First-principles data

ordered Zr₀.₅Ti₀.₅Si₂ [Pmmn, #59], +1% equibiaxial strain in (010) by SevenNet-0 (machine-learned potential) => average volume per atom 16 Å^3/atom
ordered Ga₀.₅Al₀.₅P [R3m, #160], +3.6% equibiaxial strain in (0001) by DFT-LDA => average volume per atom 21 Å^3/atom
Ta₃Si₅ [P4/mmm, #123] by r²SCAN => average volume per atom 15 Å^3/atom
SnSi₂CGe₂ [Imm2, #44] by DFT-LDA => average volume per atom 19 Å^3/atom
Ge₂Bi₂Te₅ [R3m, #160], +0.5% equibiaxial strain in (0001) by rev-vdW-DF2 => average volume per atom 32 Å^3/atom
fcc Fe [Fm-3m] by MACE-MPA-0 (machine-learned potential) (remark: not the ground state) => average volume per atom 10 Å^3/atom [measured: volume 11.58 Å³/atom (diffraction)]
Bi₄K₂S₇ [C2/c, #15] by r²SCAN => average volume per atom 29 Å^3/atom
ordered W₀.₅Mo₀.₅Si₂ [C2/m, #12], uniaxially strained by -2% along [100] by PET-OMat-S (machine-learned potential) => average volume per atom 13 Å^3/atom
InAgSe₂ [P4/nmm, #129], +1.5% equibiaxial strain in (001) by GGA-PBEsol => average volume per atom 22 Å^3/atom [measured: unstrained InAgSe2 (I-42d): volume 27.00 Å³/atom (diffraction)]
CaRb₂H₄ [I4/mmm, #139], -1% equibiaxial strain in (110) by GGA-PBEsol => average volume per atom 20 Å^3/atom [measured: unstrained CaRb2H4 (I4/mmm): volume 21.43 Å³/atom (diffraction)]
monoclinic TaBiBa₂O₆, -0.5% equibiaxial strain in (001) by PET-OMAD-S (machine-learned potential) => average volume per atom 15 Å^3/atom
Sn₄Au₃Pt [P2/m, #10] by GGA-PBEsol => average volume per atom 22 Å^3/atom